Task: estimate the TM result for tungstic oxide (P-42<sub>1</sub>m) (biaxially strained by -1.5% in the (100) plane).
Answer: average volume per atom 13.8 Å^3/atom
In the lab, unstrained WO3 (P21/c) shows a volume of 13.22 Å³/atom (diffraction).